Calculated properties

formula  symmetry  case  functional  remark  volume [Å³/atom]  expt.
HfTiTe4  P2/m  under 3 GPa pressure  HSE06+D3(BJ)  -  24.7  -
Ca2SSe  P4/mmm  -0.75% biaxial strain in the (001) plane  DFT (PBEsol)  -  23.5  -
HgZnSn2P4  I-4  -  r2SCAN meta-GGA  -  24.0  -
Ca3ZnAl3Cd2  P-62m  -  SevenNet-0 (machine-learned potential)  doubtful: it relaxed to a cell whose proportions differ from the given one's by over 8%  23.2  -
CaWO4  I41/a  -  PET-OMAD-S (machine-learned potential)  -  12.8  volume 13.04 Å³/atom (298 K, diffraction)
Rb2CrF5  P4/mmm  under biaxial strain of +1.5% in the (001) plane  r2SCAN meta-GGA  -  19.2  unstrained Rb2CrF5 (Pnma): volume 16.11 Å³/atom (diffraction)
Zn3Se2Te  Imm2  -  PET-MAD-S 1.6 (machine-learned potential)  -  24.6  -
L12 VRh3  -  uniaxial [001] strain of -1.2%  SCAN  -  13.2  unstrained VRh3 (Pm-3m): volume 13.66 Å³/atom (diffraction)
NaLiCuPS4  I-4  -  r2SCAN meta-GGA  -  19.6  -
BaSr2CaSe4  P2/m  -  PET-OMat-S (machine-learned potential)  -  31.7  -
HfS  P6_3mc  -  DFT-LDA  -  19.5  -
rhombohedral PrNiO3  -  -  DFT (PBEsol)  -  10.6  PrNiO3 (Pnma): volume 11.12 Å³/atom (diffraction)
La2CaAl  P4/mmm  -  MACE-MPA-0 (machine-learned potential)  -  34.3  -
AuInTeSe  P1  -  PET-OMAD-S (machine-learned potential)  -  27.6  -
MgPb2SnSe4  C2/m  -  r2SCAN meta-GGA  -  26.8  -
MgCuZnCdSe4  I-4  -  PET-OMAD-S (machine-learned potential)  -  23.9  -
MnCuFe2Pt2Ni6  I4mm  -  r2SCAN meta-GGA  -  12.0  -
TaNbN  P-3m1  -  r2SCAN meta-GGA  -  13.5  -
In2Ga4N3Sb3  P3m1  -  DFT (PBEsol)  -  20.7  -
HgCd2S2Se  Imm2  -  MS-PBEl  -  27.3  -
Cs2PdS2  Immm  -  DFT (PBEsol)  -  27.9  -
MnCr7  I4/mmm  -  r2SCAN+rVV10  doubtful  12.9  -
Au2GeSiS4  Fmm2  -  PET-OMat-S (machine-learned potential)  -  21.7  -
Ta2VRh  P4/mmm  -  rVV10  -  16.3  -